First-principles data

## Al1 Au4 Ga1 Y6 (space group I4/mmm, no. 139)
DFT (LDA) results
density of states within about 0.4 eV of the Fermi level: 0.671 states/eV per atom

## Bi1 Ca1 O3 (space group R3, no. 146), Na incorporated on the Ca sublattice (site 2 of 2), dopant: Na, 12.5%
DFT (r2SCAN) results
net spin moment of the cell: 1 μB
largest spin moment on one atom: 0.067 μB

## Ta5 W4 Zn1, slab model of the (101) surface, t_film ≈ 13 Å, surface ∥ parent {510}_cubic, outermost Ta → V
HISS results
calculated band gap: 0.0 eV

## Na2NiH4 (space group I4/mmm), neutral Na vacancy, 35-atom cell
PBEsol+DMFT results
largest lasting moment of a d shell in the paramagnet: 0.073 μB
largest instantaneous moment of a d shell: 0.978 μB

## AgF2 (space group I4/mcm), (101) surface, 8.6 Å film
r2SCAN+SOC results
calculated band gap: 0.0 eV
experimental value: bulk AgF2 (alpha-AgF2, Pbca): band gap = 2.2 eV (ceramic, spectroscopic ellipsometry)

## Ca3 O4 Zn1 (space group Cmmm, no. 65), neutral vacancy on the O sublattice (next to 5 Ca and 1 Zn), 32-atom supercell, referenced to the pure elements
SevenNet-0 (machine-learned potential) results
defect formation energy: 6.0 eV

## Al2 Cu1 Pt3 (space group P4/mmm, no. 123), (110)-oriented surface, film 8.0 angstroms in thickness
hybrid DFT (HSE06) results
remark: doubtful: it includes the strain energy of another functional's geometry
surface energy: 1.6 J/m2

## As1 La2 N2 Ni4 P1 (space group Amm2, no. 38)
DFT (r2SCAN) results
density of states within about 0.4 eV of the Fermi level: 0.633 states/eV per atom
energy of mixing from LaNi2AsN and LaNi2PN in the Cmcm structure: -0.588 meV/atom

## Sn (space group Pa-3, no. 205)
hybrid DFT (HSE06) results
density of states within about 0.2 eV of the Fermi level: 0.368 states/eV per atom

## Cu6 Ni1 Sc2 (space group C2/m, no. 12)
DFT-PBEsol results
lowest optical phonon at the zone centre (negative if imaginary): 109.3 cm⁻¹

## Al1 Cu8, slab model of the (100) surface, approx. thickness: 8 Å, orientation: {110} (parent cubic basis)
DFT (LDA) results
remark: doubtful
work function: 4.9 eV

## Co1 Pd1 Rh2 Sc4 (space group R-3m, no. 166)
DFT-PBEsol results
energy of formation: -0.8 eV/atom

## Sn1 Ti3 (space group Pm-3m, no. 221), Si incorporated on the Ti sublattice, 1 out of 24
DFT (r2SCAN) results
density of states within about 0.4 eV of the Fermi level: 1.252 states/eV per atom

## AlB2-type TaB2 (space group P6/mmm, no. 191), Nb incorporated on the Ta sublattice, 1 out of 8
DFT (r2SCAN) results
density of states within about 0.4 eV of the Fermi level: 0.300 states/eV per atom

## Ca1 S2 Sn1 (space group P4/mmm, no. 123)
WC results
volume: 23 Å³/atom

## Al2 C4 Ta3 Zr3 (space group P3m1, no. 156)
r2SCAN-L results
density of states within about 0.4 eV of the Fermi level: 0.322 states/eV per atom